With DFT-LDA, we obtain for h-BN [P63/mmc] a volume of 9 Å³/atom. In experiments on it, the volume is 9.04 Å³/atom (diffraction).
Calculations on magnetite (Fe3O4) [Fd-3m] (at 15 GPa) with r2SCAN meta-GGA (remark: without LO-TO splitting) yield a highest zone-center phonon of 694 cm-1. In the lab, Fe3O4 (cubic spinel (above Verwey transition), Fd-3m) at ambient pressure shows a highest zone-centre phonon of 670 cm⁻¹ (single crystal, 150 K, polarized Raman scattering).
Calculations on SiTa<sub>5</sub> [R-3m] with N12-SX yield a density of states within about 0.2 eV of the Fermi level of 0.499 states/eV per atom.
Calculations on Sr2SeS2 [C2/m] with r2SCAN meta-GGA yield an electron effective mass of 0.36 m_e.
With r2SCAN meta-GGA, we obtain for BaMnOS [P2<sub>1</sub>/m] (+2% equibiaxial strain in (010), other strain components zero) a highest zone-centre vibration of the computed cell of 629.1 cm⁻¹, a largest spin moment on one atom of 3.907 μB, an energy relative to the unstrained cell of 7.435 meV/atom and a mean in-plane stress, positive in tension of 2.788 GPa.
With MS-B86bl, we obtain for RbNS3 [R3m] a calculated band gap of 0.0 eV.
With r2SCAN meta-GGA, we obtain for Hf<sub>2</sub>MoN<sub>4</sub>Zr [Pmmm] a density of states within about 0.2 eV of the Fermi level of 0.377 states/eV per atom.
Calculations on ordered Sn<sub>0.5</sub>Ge<sub>0.5</sub>O<sub>2</sub> [Cmmm] ((001) biaxial strain, ε = +3%) with r2SCAN meta-GGA yield a longest distance from Ge to its first shell of neighbours of 1.941 Å and a strain normal to the (001) plane of -1.804 %.
Calculations on CaGa<sub>2</sub>S<sub>4</sub> [Cccm] with r2SCAN meta-GGA yield a volume of 22 Å³/atom. When CaGa2S4 (P21/c) is measured, the volume is 22.55 Å³/atom (270 K, diffraction).
With HSE06 hybrid DFT, we obtain for AgCaO<sub>4</sub>Sb [I-4] (cell parameters taken from CaAgAsO<sub>4</sub>) a calculated smallest direct gap of 2.760 eV.
Calculations on Hf5Ga2C3 [R-3m] (at 4 GPa) with DFT (PBEsol) yield a density of states within about 0.2 eV of the Fermi level of 0.236 states/eV per atom.
Calculations on AgCu<sub>2</sub>InSe<sub>4</sub> [I-42m] with PET-MAD-S 1.6 (machine-learned potential) yield a formation energy of -0.3 eV/atom.
Calculations on NbRu<sub>7</sub> [P-6m2] with SevenNet-0 (machine-learned potential) yield a formation energy of 0.0 eV/atom.
Calculations on CdS<sub>3</sub>Se<sub>2</sub>Zn<sub>4</sub> [R3m] with r2SCAN meta-GGA yield a lowest optical phonon at the zone centre (negative if imaginary) of 36.09 cm⁻¹, a mean electronic relative permittivity of 5.823 and a long-wavelength refractive index (mean over directions) of 2.413.
Calculations on CaIn2O4 [Fd-3m] with SevenNet-0 (machine-learned potential) yield a volume of 15 Å³/atom.
Calculations on GaKTe<sub>2</sub> [I4/mcm] with SCAN (remark: doubtful: it includes the strain energy of another functional's geometry) yield a formation energy of -0.8 eV/atom.